Computed values

Crystal & Symmetry & Case & Method & Atomic volume [Å³/atom] & experimental value \\
\hline
YIrGa & Pnma & no spin & r²SCAN & 19.0 & - \\
La$_{2}$HfN$_{2}$S$_{2}$ & I4/mmm & - & GGA-PBE & 19.1 & - \\
LiInSiTe$_{4}$ & I-4 & - & r²SCAN+rVV10 & 33.2 & - \\
Ba$_{2}$PbTeO$_{6}$ & R-3 & - & r²SCAN & 16.2 & - \\
Cs2CoMnO4 & I-4 & - & r²SCAN+rVV10 & 17.8 & - \\
Ca$_{2}$NiH$_{5}$ & Pmn2$_{1}$ & - & r²SCAN & 10.8 & - \\
AuCl & I41/amd & - & r²SCAN & 25.9 & - \\
Li$_{5}$Ir$_{2}$Ga$_{3}$ & R-3m & - & r²SCAN & 13.5 & - \\
pyrite-type zinc diselenide & Pa-3 & - & r²SCAN & 20.9 & - \\
MnReI$_{2}$Cl$_{4}$ & C2 & - & r²SCAN+U & 31.0 & - \\
LuMnNi$_{3}$Cu & R3m & - & r²SCAN & 13.4 & - \\
NBBF & C2 & - & r²SCAN & 10.1 & - \\
TbOF & R-3m & - & r²SCAN & 13.3 & - \\
FeVF$_{8}$ & P2$_{1}$ & - & PBE+U & 15.8 & - \\
RbFeCrF$_{6}$ & I-4m2 & - & r²SCAN+U & 14.4 & - \\
Sc(OH)$_{2}$Br & P6$_{3}$/mmc & - & r²SCAN+rVV10 & 11.6 & - \\
TiNi$_{2}$ZnSb$_{2}$ & P-4m2 & - & GGA-PBE & 17.6 & - \\
ordered Mg$_{0.25}$Zn$_{0.75}$Te & Pmn2$_{1}$ & - & r²SCAN+rVV10 & 29.4 & - \\
NiAs-type manganese selenide & P6$_{3}$/mmc & - & GGA-PBE & 19.1 & MnSe (P63mc): volume 24.70 Å³/atom (diffraction) \\
Al2SnAs2Te & R3m & no spin & r²SCAN & 26.2 & - \\
Lu$_{2}$O$_{2}$(SeO$_{3}$) & P2$_{1}$/c & - & HSE & 14.4 & - \\
LiCuS & P1 & - & HSE & 15.4 & - \\
Ni3Fe2O6 & C2/m & - & r²SCAN & 9.8 & - \\
K2LiLuP2 & Ibam & - & r²SCANh & 26.8 & - \\